Within r²SCAN, hexagonal Os2B3 (space group #194) is found to have a ρ of 14.35 g/cc, a ⟨dNN⟩ of 2.067 Å, a lattice parameter a of 2.927 Å, a c-axis length of 12.88 Å and an Os-site bond length averaged over the 7 nearest neighbours of 2.202 Å. Experiment gives it a density of 14.48 g/cm³ (hexagonal, theoretical density from lattice) and a = 2.915, c = 12.921 Å (neutron powder diffraction).

Within r²SCAN, tetragonal Y8Fe2InGa5 (space group #139) is found to have a ρ of 5.849 g/cc, a ⟨dNN⟩ of 3.075 Å, a lattice parameter a of 5.033 Å, a c-axis length of 28.84 Å and a mean distance between the Y site and its first-shell neighbors of 3.279 Å.